Computed values

Ga<sub>3</sub>AlB<sub>2</sub>N<sub>6</sub> [No. 38], under 2 GPa pressure; DFT (LDA); calculated band gap: 2.21 eV
MgZnO2 [Pmc21]; AM05; calculated band gap: 2.09 eV [measured: Mg0.5Zn0.5O (alloy): band gap 4.5 eV (film, metastable solid solution)]
Ga<sub>3</sub>Al<sub>2</sub>As<sub>2</sub>Sb<sub>3</sub> [No. 44], +1.8% shear deformation between [001] and [010]; HSE06@PBE; calculated band gap: 0.99 eV
TiSnS<sub>3</sub>Se [No. 156]; PBEsol0 (remark: doubtful: the step to a band edge, which was taken from another method's bands, may not hold here); calculated band gap: 1.10 eV
Sn<sub>6</sub>SiO<sub>8</sub> [No. 186], -0.5% uniaxial strain parallel to [0001]; HSE06@PBE; calculated band gap: 2.60 eV
Mo2Se3Te [P3m1]; HSE06@PBE; calculated band gap: 1.00 eV [measured: Mo2Se3Te (alloy, P63/mmc): optical gap 1.42 eV (1 layer, photoluminescence peak)]
CaSe [No. 225]; PBE0; calculated band gap: 3.94 eV [measured: band gap 3.85 eV]
Sr<sub>2</sub>HfMnO<sub>6</sub> [No. 87]; AM05; calculated band gap: 1.22 eV
Sc<sub>2</sub>GeSb<sub>2</sub>Se<sub>7</sub> [No. 164], +0.75% isotropic strain within the (0001) plane; DFT-HSE06; calculated band gap: 0.73 eV
InAlN<sub>2</sub> [No. 156], under uniaxial strain of +1% in the [0001] direction, other dimensions fixed; GW (G0W0@PBE); calculated band gap: 1.78 eV [measured: Al0.5In0.5N (alloy, wurtzite, P63mc): optical gap 2.56 eV (film, sputtered on sapphire, degenerate n-type 10^20-10^21 cm-3, Burstein-Moss shifted)]
rhombohedral double perovskite Ba<sub>2</sub>BiTaO<sub>6</sub>; HSE06@PBE; calculated band gap: 3.77 eV [measured: Ba2BiTaO6 (R-3): band gap 3.2 eV (film, 40 nm, optical absorption)]
Sr<sub>2</sub>TiSnO<sub>6</sub> [No. 225]; DFT-PBEsol; calculated band gap: 3.16 eV
Mg<sub>4</sub>HfTiS<sub>8</sub> [No. 17]; DFT-HSE06; calculated band gap: 2.07 eV
LaAu<sub>2</sub>Si<sub>2</sub> [No. 139], -1.5% isotropic strain within the (001) plane; DFT-r2SCAN; calculated band gap: 0.00 eV
HfSSe [No. 12]; PBE0@PBE; calculated band gap: 2.00 eV
ZrCl4 [P2/c], at 6 GPa; DFT-HSE06; calculated band gap: 4.19 eV
Ca<sub>3</sub>CdF<sub>8</sub> [No. 221]; PBE+D3(BJ); calculated band gap: 5.02 eV
B1 KI; GW (G0W0@LDA); calculated band gap: 6.04 eV [measured: band gap 6.0 eV (rocksalt)]
GeSiO<sub>4</sub> [No. 65], +0.75% uniaxial strain parallel to [100]; GW (G0W0@PBE); calculated band gap: 5.49 eV
TlSe [No. 194], starting from the wurtzite structure; DFT-HSE06; calculated band gap: 0.00 eV [measured: TlSe (I4/mcm): band gap 0.74 eV (298 K)]
Mn6GaSn [P-6m2], no spin; MS2; calculated band gap: 0.00 eV
SnSi<sub>7</sub> [No. 156], -1% isotropic strain within the (0001) plane; DFT-r2SCAN; calculated band gap: 0.00 eV
TiWGe<sub>2</sub>Si<sub>2</sub> [No. 38]; DFT-PBEsol; calculated band gap: 0.00 eV
alpha-quartz GeO<sub>2</sub>; DFT-HSE06; calculated band gap: 5.35 eV [measured: band gap 6.6 eV (hexagonal, quartz type)]